Calculated properties

Au₄Ba₃Sn₄ (Immm, no. 71) | r2SCAN | ΔHf -0.7 eV/atom
InMgTb (P-62m, no. 189) | r2SCAN, with independent particles | imaginary part of the film's refractive index at 193 nm 2.06 | film refractive index at 193 nm 0.85
SbSe (P-3m1) | r2SCAN+rVV10 | ΔHf -0.2 eV/atom
InS₃Sc (001) surface (Fddd, no. 70) | r2SCAN | γ_surf 0.5 J/m^2
O₄TiV₂ (Fd-3m, no. 227) | HSE06 | MFP below which phonons contribute 50% of κ_lat at room temperature (HSE06, BTE) 81.9 nm | HSE06-BTE ratio of four-phonon to total scattering for heat-conducting modes at room temperature 7.8 %
Pd8GaGe2 (Immm) | r2SCAN | net magnetization 0.0 μB per atom
Al₂GaTi (P4/mmm, no. 123), spin-orbit: if heavy | r2SCAN | ρ(300 K) for 8 nm × 8 nm wire (r2SCAN, SOC-corrected where applicable) 25.3 uOhm cm
CTi₂Tl (P6₃/mmc, no. 194) | the Boltzmann equation for a metal (on r2SCAN's electron-phonon coupling, with PBEsol's spin-orbit correction) | electron mean free path λ at room temperature (r2SCAN, with any SOC correction) 16.7 nm | phonon-limited electrical resistivity at room temperature 13.53 uOhm cm | ρ(300 K) for 8 nm × 8 nm wire (r2SCAN, SOC-corrected where applicable) 21.3 uOhm cm | electron transport relaxation time τtr at room temperature (Drude model, r2SCAN, incl. any SOC correction) 30.2 fs | ρ_max/ρ_min over directions (r2SCAN, SOC-corrected where applicable) 5.77 | electrical resistivity due to phonon scattering at room temperature in the direction of highest conductivity (r²SCAN plus any spin-orbit coupling correction) 9.80 uOhm cm
ilmenite-type O₃TiZn | r2SCANh | net magnetization 0.0 μB per atom
RbBiZnTe3 (Cmcm), (010) surface | r2SCAN | γ_surf 0.2 J/m^2
Ba2Ga3Sn (Pmm2), (111) surface | r2SCAN | γ_surf 0.6 J/m^2
GeO₆Ti₂ (P-31m, no. 162) | B3LYP | ε∞ 5.63 | lowest optical phonon frequency at Γ -109 cm-1 | highest Γ-point phonon frequency including LO–TO splitting 772 cm-1
BaTe₃ (P-42₁m, no. 113) | DD-RSH-CAM with spin-orbit coupling | theoretical energy gap 1.4 eV
FeMnO₅Y (Pbam, no. 55) | Boltzmann equation in r2SCAN+U (remark: without scattering by spins) | κ_lat anisotropy ratio (max/min) at room temperature from BTE calculations using r2SCAN with a Hubbard U correction 1.75 | lowest directional κL at room temperature (r2SCAN+U, phonon BTE) 7.10 W/(m K) | r2SCAN+U direction-averaged lattice thermal conductivity κL at room temperature 9.92 W/(m K)
Tb3Co2Ge4 (C2/m) | r2SCAN (remark: 4f moments left out) | net magnetization 0.0 μB per atom
Cd4ZnS5 (R3m) | r2SCAN+rVV10 | theoretical density 4.70 g/cm3 | energy relative to competing phases 23 meV/atom | crystal binding energy relative to isolated atoms 3.03 eV/atom
Ti6ZnSn (P-6m2) | r2SCAN | maximum local moment m_max 0.39 μ_B | volume magnetization μ0M 0.01 T | modulus of the electron spin polarization P(EF) 4 %
orthorhombic O₅TiY₂ (Pnma, no. 62) | r2SCANh | average volume per atom 13 Å³ per atom
BO₃SbSr₃ (0001) surface (P6₃/mmc, no. 194) | r2SCAN+rVV10 (remark: may be polar) | γ_surf 1.0 J/m^2
GaNaO₅Te (C2/c, no. 15) | r2SCANh | ΔHf -1.6 eV/atom
CCo₆Pa₂ (Fm-3m, no. 225) | revTPSS | ΔHf -0.3 eV/atom
α-As₂BaZn₂ (Pnma, no. 62) | HSE06 | theoretical energy gap 0.8 eV [measured: As2BaZn2 (tetragonal ThCr2Si2-type (beta), I4/mmm): band gap = 0.23 eV (ceramic, four-probe dc conductivity)]
Cu2In2SeS3 (C2), (30-1) surface | r2SCAN | γ_surf 0.5 J/m^2
cubic antiperovskite BiCa₃N | HSE06 | theoretical smallest direct gap 1.05 eV | theoretical density 4.88 g/cm3 | energy relative to competing phases -135 meV/atom